Calculated properties

- La2RuGe in Amm2: optB88-vdW density of states within about 0.2 eV of the Fermi level 0.738 states/eV per atom, mean Fermi velocity 3.170 10⁵ m/s
- 2H-SiC in P63mc, no. 186, shear strain of +4.5% between the [1-100] and [11-20] directions: DFT-r2SCAN (remark: without LO-TO splitting) highest zone-center phonon frequency 848 cm⁻¹ [measured: unstrained SiC (3-layer polytype, F-43m): highest zone-centre phonon 795 cm⁻¹ (Raman)]
- hafnon (HfSiO4), (001) in-plane biaxial strain of -3%: OFR2 volume 10 Å³ per atom [measured: unstrained HfSiO4 (I41/amd): volume 10.73 Å³/atom (diffraction)]
- ordered Si0.5Sn0.5 in R-3m, no. 166: MACE-MPA-0 (machine-learned potential) volume 27 Å³ per atom
- Pt1 Sr2 Zn1 in R3m, no. 160: DFT-r2SCAN (remark: without LO-TO splitting) highest zone-center phonon frequency 187 cm⁻¹
- In1 Sc8 in I4/mmm, no. 139: DFT-PBEsol density of states within about 0.2 eV of the Fermi level 1.733 states/eV per atom, shear modulus (Hill average) 28.08 GPa, Young's modulus (Hill average) 72.82 GPa, elastic constant C11 103.1 GPa, elastic constant C12 27.88 GPa, elastic constant C13 48.38 GPa
- MgZn4SSe4 in I-4m2: PET-OMAD-S+D3(BJ) (machine-learned potential) elastic constant C44 30.34 GPa, Poisson's ratio (Hill average) 0.337, longitudinal speed of sound in a polycrystal 4.484 km/s, transverse speed of sound in a polycrystal 2.225 km/s, elastic Debye temperature 266.6 K
- GaAl3N4 in P-4m2, -2.4% biaxial strain in the (001) plane: sX-LDA calculated band gap 4.1 eV [measured: Al0.75Ga0.25N (alloy, wurtzite, P63mc): band gap 5.25 eV (film, 300 K, deep-UV photoluminescence)]
- As1 Dy1 O1 Ru1 in P4/nmm, no. 129, at the lattice parameters of LaRuAsO: DFT-r2SCAN net magnetic moment 1.2 μB per atom
- Mg3CdS4 in R-3m: PBEsol+D3(BJ) volume 18 Å³ per atom
- Fe2 Si1 in P-3m1, no. 164, (0001) in-plane biaxial strain of +0.5%: DFT-PBEsol net magnetic moment 0.7 μB per atom
- K2Li2ZrSe4 in C2/m: MACE-MPA-0+D3(BJ) (machine-learned potential) formation energy -1.4 eV per atom
- Ag1 Au1 Ca2 in P4/mmm, no. 123: DFT-HSE06 density of states within about 0.2 eV of the Fermi level 0.703 states/eV per atom, mean Fermi velocity 5.942 10⁵ m/s
- Cu2 O3 in Fdd2, no. 43: DFT-r2SCAN (remark: doubtful: two programs disagree under PBEsol) lattice constant c 3.447 Å
- Cu1 Ti3 in Fm-3m, no. 225: r2SCAN-L (remark: doubtful: the cells may be in different spin or electronic states, so their differences needn't come from the stated change) density of states within about 0.2 eV of the Fermi level 1.297 states/eV per atom, mean Fermi velocity 2.242 10⁵ m/s
- Ga2AlPAs2 in I-4m2: DFT-r2SCAN (remark: doubtful) mean electron effective mass 0.33 electron masses